Simulation summary

Si₁₃C (I4̄m2) / PET-OMat-S (machine-learned potential) / cell volume per atom 18.8 Å^3/atom
RbKAu₂SeS (Amm2), (001)-plane biaxial strain: +1%, cell clamped out of plane / hybrid DFT (HSE06) / calculated bandgap 2.85 eV
Si7C (Pmm2), on the lattice of Ge7C / hybrid DFT (HSE06) (remark: without LO-TO splitting) / highest-frequency Γ mode without LO–TO splitting 635 cm^-1
CuCdAlS₃ (Cm), -1% (001) biaxial strain / DFT-PBEsol / calculated direct band gap 0.732 eV
ZnGa₂SnN₄ (I4̄) / DFT (LDA) / calculated bandgap 1.08 eV
ZrAg₅Ga (P4/mmm) / DFT (r2SCAN) / cell volume per atom 19.0 Å^3/atom
AgNa₂LaI₆ (R3) / SevenNet-l3i5+D3(BJ) (machine-learned potential) (remark: without LO-TO splitting) / highest-frequency Γ mode without LO–TO splitting 145 cm^-1
SrAg₂ (C2/m) / hybrid DFT (HSE06) / cell volume per atom 26.5 Å^3/atom; vs experiment: SrAg2 (Imma): volume = 25.57 Å³/atom (diffraction)
L12 CrPt3 (Pm-3m) / MS2 / cell volume per atom 14.3 Å^3/atom; vs experiment: volume = 14.52 Å³/atom (diffraction)
Pt₅AlSi (P4/mmm) / DFT-PBEsol / electronic density of states near the Fermi level (within about 0.2 eV) 0.462 states/eV per atom / Hill shear modulus 97.14 GPa / E_VRH 257.0 GPa / elastic constant C11 341.5 GPa / elastic constant C12 216.7 GPa / elastic constant C13 176.3 GPa
HgZnCdSe₃ (Cc) / DFT (LDA) (remark: doubtful: it includes the strain energy of another functional's geometry) / ΔE_mix vs. Cc HgZn₂Se₃ and Cc HgCd₂Se₃ 1.723 meV atom⁻¹
Rb₂SeCl₄IBr (I4mm) / PET-OMat-S+D3(BJ) (machine-learned potential) (remark: doubtful: the cell and its end members may not have kept one structure) / ΔE_mix vs. I4/mmm Rb₂SeCl₄Br₂ and I4/mmm Rb₂SeCl₄I₂ 3.291 meV atom⁻¹
Sn₃Te₂Se (P3̄m1) / MS1 / cell volume per atom 30.0 Å^3/atom
V₂CuC (R3̄m) / DFT (r2SCAN) / calculated bandgap 0.00 eV
Cd3SnSe4 (I-42m), on the lattice of Cd3ZnSe4 / r²SCAN0 / calculated bandgap 2.03 eV
ordered Sr₂Se₀.₅S₂.₅ (Cm) / DFT (r2SCAN) / formation energy from the elements -1.84 eV per atom